Calculated properties

η-AuSn₄ (Ccce, #68), (010) plane strained biaxially by +1.6% by SevenNet-l3i5 (machine-learned potential) (remark: without LO-TO splitting) => highest Γ-point phonon frequency 116 cm-1
β-W, +1% [110] uniaxial strain by BEEF-vdW (remark: without LO-TO splitting) => highest Γ-point phonon frequency 246 cm-1
CdSnPAs (I2₁2₁2₁, #24), +2% (100) biaxial strain, out-of-plane dimension fixed by r²SCAN (remark: without LO-TO splitting) => highest Γ-point phonon frequency 306 cm-1
YAgSe₂ (P3̄m1, #164) by HSE (remark: without LO-TO splitting) => highest Γ-point phonon frequency 209 cm-1
LaAuZnGa₂ (I4̄m2, #119) by GGA-PBEsol (remark: without LO-TO splitting) => highest Γ-point phonon frequency 232 cm-1
GaSb₃Se₃Te₃ (Pm, #6) by DFT-LDA (remark: without LO-TO splitting) => highest Γ-point phonon frequency 194 cm-1
GaNbO₄ (C2/m, #12), +4.5% (010) biaxial strain, out-of-plane dimension fixed by HSE (remark: without LO-TO splitting) => highest Γ-point phonon frequency 863 cm-1
BN (Fmm2), +1.8% shear strain between [001] and [010] by DFT-LDA (remark: without LO-TO splitting) => highest Γ-point phonon frequency 1419 cm-1; vs expt.: unstrained BN (hexagonal layered (h-BN), P63/mmc): highest zone-centre phonon 1365 cm⁻¹ (powder, Raman spectroscopy)